{"formula": "rhombohedral CrBr3", "case": "nanosheet, 2 layers", "observed": "bulk CrBr3 (R-3): optical gap 1.48 eV (1.6 K, photoluminescence)", "xc": "HSE06", "calculated bandgap [eV]": 2.86}
{"formula": "cobalt chloride CoCl2", "sg": "P-3m1", "observed": "CoCl2 (R-3m): optical gap 3.35 eV (single crystal, charge-transfer absorption edge)", "xc": "TPSS", "remark": "doubtful: the k-points may have missed a band edge, or a crossing of bands", "calculated bandgap [eV]": 0.98}
{"formula": "Cd6Te5Se", "sg": "Cm", "xc": "HSE06@PBE", "calculated bandgap [eV]": 1.29}
{"formula": "(010)-oriented ordered Mg0.25Zn0.75O surface", "sg": "Cm", "case": "6.5 Å film", "observed": "Mg0.25Zn0.75O (alloy, P63mc): band gap 3.83 eV (film, optical absorption)", "xc": "PBEsol", "calculated bandgap [eV]": 1.80}
{"formula": "magnesium indium sulfide MgIn2S4", "sg": "Fd-3m", "xc": "LDA", "calculated bandgap [eV]": 1.70}
{"formula": "lead oxide Pb2O3", "sg": "Cmcm", "case": "(010)-oriented surface, 5.5 Å film", "xc": "PBEsol", "calculated bandgap [eV]": 1.64}
{"formula": "Ta2NbWO8", "sg": "Pmmm", "xc": "PBEsol", "calculated bandgap [eV]": 0.00}
{"formula": "(100)-oriented In2AlAs2Sb surface", "sg": "Imm2", "case": "4.3 Å film", "xc": "WC", "calculated bandgap [eV]": 1.43}
{"formula": "(11-20)-oriented β-CuCl surface", "case": "7.4 Å film", "observed": "bulk CuCl (F-43m): band gap 3.39 eV (low temperature, exciton energy plus binding energy, exciton spectroscopy)", "xc": "PBEsol", "calculated bandgap [eV]": 1.36}
{"formula": "RuCuAl", "sg": "F-43m", "xc": "LDA", "calculated bandgap [eV]": 0.00}
{"formula": "double perovskite LiBa2ReO6", "sg": "Fm-3m", "case": "(110) surface, 5.7 Å film", "xc": "PBEsol", "calculated bandgap [eV]": 2.18}
{"formula": "Fe2O3", "sg": "R-3c", "case": "(0001) surface, 6.6 Å film", "observed": "bulk Fe2O3 (R-3c): band gap 2.3 eV (approximate)", "xc": "LDA", "calculated bandgap [eV]": 0.00}